Calculated properties

compound, symmetry, case, theory, V/N [Å³ per atom], measured
TaLi₂SbO₆, No. 146, -, vdW-DF-C09, 10.6, -
SnCeSr₂O₆, No. 123, at 9 GPa, DFT-PBEsol, 14.2, -
CoFeB₂, No. 38, -, DFT-PBE, 7.9, -
CrV₃O₈, No. 71, -, DFT-PBE, 9.9, -
half-Heusler NbRuSb, F-43m, -, PET-OMat-S+D3(BJ) (machine-learned potential), 19.2, -
Pt, Fm-3m, -, DFT-PBEsol, 15.0, volume = 15.09 Å³/atom (diffraction)
ordered GaAs₀.₈₇₅P₀.₁₂₅, No. 156, -, GFN1-xTB (tight binding), 23.8, -
SiO2, Pna21, +3.6% uniaxial strain along [001], DFT-PBEsol, 15.4, unstrained SiO2 (P3121): volume = 12.62 Å³/atom (diffraction)
Ga₂CoFe, No. 123, -1.2% uniaxial strain along [110], DFT-PBEsol, 11.5, -
WC-type NbN, No. 187, -, PET-OMat-S (machine-learned potential), 11.1, volume = 10.44 Å³/atom (diffraction)
HfGe2Si3N8, C2, -, PET-OMAD-S (machine-learned potential), 10.9, -
Hf₂Si₂CGe₃, No. 38, -, DFT-PBEsol, 19.5, -
γ-CuI, F-43m, at 4 GPa, SCAN, 25.4, CuI (F-43m) at ambient pressure: volume = 27.74 Å³/atom (diffraction)
MoTiBa₂O₆, No. 123, -, PET-OMAD-S (machine-learned potential), 12.8, -
Sn₂Ag₃Pd₃, No. 25, -, PET-OMat-S (machine-learned potential), 17.7, -
hexagonal La2O3, P-3m1, -1.5% biaxial strain in the (0001) plane, PET-OMat-S+D3(BJ) (machine-learned potential), 16.0, unstrained La2O3 (Ia-3): volume = 18.62 Å³/atom (diffraction)
RuCoAl2, P4mm, -, MACE-MPA-0 (machine-learned potential), 12.7, -
TaMoO4, Cmmm, -, MACE-MPA-0 (machine-learned potential), 12.5, -
B1 ZnO, -, +2% uniaxial strain along [110], DFT-r2SCAN, 9.8, "unstrained ZnO (P63mc): volume = 11.90 Å³/atom (293 K, diffraction)"
BeBaSe₂, No. 156, -, DFT-PBE, 30.1, -
SnTiS₂Se₂, No. 156, -, PET-OMat-S+D3(BJ) (machine-learned potential), 22.0, -
Zn₆AuNi₅, No. 47, -, DFT-PBE, 12.8, -
Al₂GaScO₆, No. 146, +1% uniaxial strain along [0001], DFT-PBEsol, 9.5, -
Ti₅C₂N₃, No. 139, -3% uniaxial strain along [001], DFT-PBE, 9.6, -
L21 MnNi₂Si, -, -, revPBE, 11.9, -
Al₆Cu₂Rh, No. 12, at 10 GPa, DFT-PBEsol, 15.1, -
ZnMg₅, No. 10, -, DFT-PBEsol, 20.8, -
VTaGe₂Si₂, No. 8, -, DFT-PBEsol, 14.3, -
Ni6SbTe2, I4mm, -, DFT-PBEsol, 14.8, -
HfZr3O8, P-4m2, +1.6% biaxial strain in the (001) plane, PET-OMAD-S (machine-learned potential), 11.3, -
CaFeO2, P4/mmm, -, DFT-PBEsol, 11.3, volume = 12.69 Å³/atom (diffraction)
PbSnSi₆, No. 160, -1% biaxial strain in the (0001) plane, optB88-vdW, 23.9, -